Computed values

Crystal	Space group	Case	experimental value	Functional	Remark	Result
TaTiN2	No. 123	(001) in-plane biaxial strain of +0.8%	-	revPBE	-	lowest optical phonon at the zone centre (negative if imaginary) 140.9 cm⁻¹
ordered In1.5Al1.5N2As	No. 156	-	-	PBE+D3	-	density of states within about 0.4 eV of the Fermi level 0.247 states/eV per atom
Ti2Mo2C3	No. 160	(0001) in-plane biaxial strain of +2%	-	PBE	-	volume 12 Å³/atom
Sr2TiSnO6	No. 87	-	-	PBEsol	-	volume 12 Å³/atom
4H-SiC	No. 186	(0001) in-plane biaxial strain of +1.5%	unstrained SiC (4H, P63mc): electronic permittivity 6.56 (in the basal plane)	PBE	-	lowest optical phonon at the zone centre (negative if imaginary) 190.8 cm⁻¹; mean electronic relative permittivity 7.199
rock salt SrO	No. 225	pressure: 8 GPa	SrO (NaCl structure, Fm-3m) at ambient pressure: smallest direct gap 5.79 eV (2 K, at X)	GW (G0W0@PBE)	-	computed smallest direct gap 4.969 eV
NbW2MoSe8	P-6m2	-4.5% biaxial strain in the (0001) plane	-	PW91	-	computed band gap 0.0 eV
awaruite (Ni3Fe)	-	-	volume 11.14 Å³/atom (diffraction)	AM05	-	volume 11 Å³/atom
VCrCl6	-	isolated sheet, +1% in-plane uniaxial strain perpendicular to the shortest lattice vector, other dimensions fixed	-	r2SCAN	doubtful: a control may not isolate what it is meant to, or may not be quite as described	electron affinity 5.7 eV
CuCdSnO3	No. 99	-	-	rev-vdW-DF2	-	volume 13 Å³/atom
Al2NbSbO8	Cm	-	-	r2SCAN	-	volume 12 Å³/atom
Pt8In2Se	No. 123	-	-	r2SCAN	-	density of states within about 0.4 eV of the Fermi level 0.391 states/eV per atom